| formula | space group | system | experimental value | theory | remark | result |
|---|---|---|---|---|---|---|
| La3V2O7 | I4/mmm, tetragonal | - | - | AM05+SOC | not the ground state | magnetic moment 0.26 μB/atom |
| Pb2NiF6 | P-3m1 | - | - | HSE06 | - | density 8.060 g/cm³; mean distance to the nearest neighbour 2.133 Å; lattice constant a 5.727 Å; lattice constant c 4.258 Å; mean distance from the Pb site to its 12 nearest neighbours 2.756 Å |
| Sr5Ag | P4/mmm, tetragonal | - | - | HISS | - | density of states within about 0.2 eV of the Fermi level 0.964 states/eV per atom |
| MnPt4Cu3 | Pmmm, orthorhombic | - | - | MACE-MPA-0 (machine-learned potential) | - | formation energy -0.25 eV/atom |
| C14H12N2O4 | P-1, triclinic | -0.8% isotropic strain within the (001) plane | - | HSE06+D3 | - | calculated band gap 4.18 eV |
| hafnium orthosilicate | Cmmm, orthorhombic | +1.2% isotropic strain within the (010) plane | - | HSE06 | - | calculated smallest direct gap 3.495 eV; hole mass (harmonic mean over directions) 1.616 m_e; energy relative to the unstrained cell 6.924 meV/atom; mean in-plane stress, positive in tension 9.384 GPa |
| Al2B4SbPAs4 | Cm, monoclinic | - | - | r²SCAN | - | calculated band gap 0.51 eV |
| SrTiO3 | Amm2 | - | SrTiO3 (Pm-3m): volume 11.85 Å³/atom (diffraction) | PBEsol+U | doubtful | volume 11.9 Å³/atom |
| Cs2BaGe2Te4 | C2/m | on the lattice of Cs2BaSn2Te4 | - | HSE06 | - | calculated smallest direct gap 1.143 eV |
| tungsten(VI) oxide | Pbcn, orthorhombic | -3% isotropic strain within the (001) plane | unstrained WO3 (P21/c): smallest direct gap 3.5 eV (direct optical gap, photoelectrochemical) | HSE06 | - | calculated smallest direct gap 2.801 eV; hole mass (harmonic mean over directions) 1.683 m_e |
| Cs2Cu2SnTe4 | C222, orthorhombic | - | - | B1WC | - | calculated band gap 0.87 eV |
| Cr4N | Pm-3m, cubic | - | - | r²SCAN | - | lowest optical phonon at the zone centre (negative if imaginary) -91.95 cm⁻¹ |
| Ta5Ni | Cmmm, orthorhombic | - | - | EAM (force field) | - | lowest optical phonon at the zone centre (negative if imaginary) 32.73 cm⁻¹ |
| WCu6Ti5 | Cmmm, orthorhombic | - | - | vdW-DF2 | - | density of states within about 0.4 eV of the Fermi level 1.005 states/eV per atom |
| CCl3F3Si | C2/m, monoclinic | - | volume 21.24 Å³/atom (diffraction) | PET-MAD-S 1.6+D3(BJ) (machine-learned potential) | - | volume 20.5 Å³/atom |
| MnFe2Si3 | Cmmm | on the lattice of MnFe2Ge3 | - | HSE06 | doubtful | bulk modulus 57 GPa |
| V9Nb4 | R-3m, rhombohedral | - | - | PET-OMat-S (machine-learned potential) | - | lowest optical phonon at the zone centre (negative if imaginary) 85.39 cm⁻¹ |
| GaBr2 | C2/m | at 6 GPa | - | r2SCAN+rVV10 | doubtful | hole mass (harmonic mean over directions) 0.646 m_e |
| Ag3ZrSe4 | Fmm2 | - | - | HSE06 | - | density of states within about 0.4 eV of the Fermi level 0.570 states/eV per atom |
| Hf2Nb2B3 | C2/m, monoclinic | - | - | r²SCAN | - | shortest distance from B to its first shell of neighbours 2.241 Å; longest distance from B to its first shell of neighbours 2.424 Å |
| Fe5GaIn2 | P4/mmm, tetragonal | - | - | GAM | - | magnetic moment 1.64 μB/atom |
| In2GaAs3 | C2/m, monoclinic | +2% isotropic strain within the (001) plane | - | LDA | - | density of states within about 0.4 eV of the Fermi level 0.345 states/eV per atom |
| cubic quadruple perovskite SrMn7O12 | - | -1% isotropic strain within the (001) plane | - | r²SCAN | - | volume 10.0 Å³/atom |
| Si3C2Sn | P3m1, trigonal | - | - | r²SCAN | - | volume 15.3 Å³/atom |